Simulation summary

Within r2SCAN, Pt₂Fe₄Na (P4₂/mnm) is found to have a modulus of rigidity of 38 GPa and a Young's modulus E of 104 GPa.

Within HSE06, SnZr₂O₅ (P2₁/c) is found to have a magnetic moment per atom of 0.00 μB per atom.

Within r2SCAN, hR24-WB3 (R-3m) is found to have a heat of formation of -0.31 eV per atom.

BaSrTi2O6 (R3m) was studied in HSE06, where its calculated min. direct gap equals 3.73 eV and its calculated fundamental gap including spin–orbit effects equals 3.72 eV. As measured, Ba0.5Sr0.5TiO3 (alloy, Pm-3m) has an optical gap of 3.96 eV (film). As measured, BaSrTi2O6 (alloy, Pm-3m) has a smallest direct gap of 3.96 eV (film, optical transmittance).

HfCdBa₂O₅ (Pnma) was studied in r2SCAN (on a learned potential's structures, which DFT didn't relax again where its forces were small, with any size correction from that potential's own relaxations) (remark: here with no correction for the supercell's size), where its E_m (Cu_i, lowest-barrier path) equals 1.02 eV.

Ta₃HfAg₃CaO₁₂ (11-20) (R3c) was studied in r2SCAN, where its γ_surf equals 2.17 J/m^2.

The (10-11) surface of NiCuSb2 (P-3m1) (no spin) was studied in r2SCAN, where its γ_surf equals 0.80 J/m^2.

PrNaTe₂ (R-3m) was studied in G0W0@r2SCAN (remark: 4f levels left out), where its calculated E_g (G0W0) equals 2.35 eV.

Within r2SCAN, Pb₅Zr₈C₆ (P2/m) is found to have a heat of formation of -0.73 eV per atom.

Within r2SCAN+U ΔSCF, scaled to measurement, AlMg₂Ca₂LiN₄ (C2/m) is found to have an estimated position of the lowest-energy 4f–5d absorption of trivalent cerium of 1.68 eV.

Al₂CaAs₂ (R-3m) was studied in r2SCAN+rVV10, where its incompressibility equals 65 GPa.

Ga₅Fe₂₈Te₈ (P4/m) was studied in r2SCAN, with faces that a learned potential relaxed and DFT didn't, where its E_form of a 5 nm particle from MLFF-relaxed slabs not re-relaxed in DFT equals 0.128 eV per atom.